Compound & Symmetry & System & observed & Method & Result \\
\hline
V₁₂AlSn₃ & Pmmm, no. 47 & - & - & DFT-r2SCAN & lattice constant a 4.914 Å; lattice constant b 4.933 Å; lattice constant c 9.726 Å; density 7.004 g/cm³; mean distance to the nearest neighbour 2.477 Å; shortest distance from Al to its first shell of neighbours 2.643 Å \\
WSSe & P6̄m2, no. 187 & ordered, space group P6̄m2, 5% unlike pairs & - & GFN1-xTB (tight binding) & volume 18 Å³/atom \\
MgZn₂O₃ & P3m1, no. 156 & external pressure of 4 GPa & MgZn2O3 (alloy, P63mc): band gap 3.99 eV (film, optical transmission) & HSE06@PBE & computed band gap 3.0 eV \\
TaVMoC₂ & R3m, no. 160 & - & - & DFT-PBE & volume 12 Å³/atom \\